First-principles data

Crystal	Symmetry	Case	Method	Mean atomic volume [Å3/atom]	lab value
Zr32Ga8BN24	P-6m2, No. 187	spin polarization neglected	r2SCAN	13.8	-
ordered Sb2Te1.5Se1.5	R3m, No. 160	-	rev-vdW-DF2	29.8	-
AlHg2CuSe4	Pmn2_1, No. 31	-	HSE06+D3	24.3	-
AgTaWO6	R3	-	r2SCAN+U	12.9	-
Fe4GeC12O12S4	P-1, No. 2	-	r2SCAN+rVV10	16.1	-
PbNi2Zr2	Cmmm, No. 65	-	r2SCAN	18.1	-
Y3Sc2Zr3N8	R-3m	-	r2SCAN	12.8	-
Bi5Sr8I	I-4, No. 82	-	r2SCAN	37.9	-
Li2HfWO6	R3	-	r2SCAN	10.6	-
Ga2Ca3Si2	Immm, No. 71	-	r2SCAN	23.5	-
Rh2SrB2	Fddd, No. 70	-	PBEsol	14.8	volume = 15.02 Å³/atom (diffraction)
AlB2-type tantalum diboride	P6/mmm, No. 191	-	r2SCAN	9.1	volume = 8.98 Å³/atom (diffraction)
SnZnCu2Te2Se2	C2, No. 5	-	HSE06+D3	24.8	-
Fe64MnSi63	Pm-3m, No. 221	spin polarization neglected	r2SCAN	10.1	-
ScAgSn2	P4/mmm	-	r2SCAN	21.6	-
CuPd6Sb	Fm-3m, No. 225	-	r2SCAN	15.2	-
beta-NaFeO2-type lithium selenogallate	-	-	r2SCAN	23.4	volume = 22.98 Å³/atom (diffraction)
Cd5OS4	I-4m2, No. 119	-	r2SCAN	23.1	-
VRu2Be	Fm-3m	-	r2SCAN	12.1	-
Al8CdNi4Ti12C4	F-43m, No. 216	spin polarization neglected	r2SCAN	13.4	-
Ga4AuCu3Te8	P1, No. 1	-	r2SCAN+rVV10	27.5	-
CrSI	Pmmn, No. 59	-	r2SCAN+rVV10	25.6	-
La8Ir8O23(CO)	Pm	no spin	r2SCAN	12.5	-
Nb31ScN32	Pm-3m, No. 221	-	PBEsol	10.5	-
ZnCu6Ge	P-6m2, No. 187	-	r2SCAN	12.1	-
MgSbF5	P2_1/c, No. 14	-	HSE06	14.1	-
ZnSc3	Pm-3m, No. 221	-	r2SCAN	21.2	-
Mn2NdSr3O8	Amm2, No. 38	-	r2SCAN	13.0	-
CdZn(CO3)2	R-3	-	r2SCAN	10.4	-
HfSi2O6	P4_2/mnm, No. 136	-	r2SCAN	9.3	-
La2Au3Zn	Fmmm	-	r2SCAN	23.8	-
ZrAu	P4/mmm	-	r2SCAN	19.7	-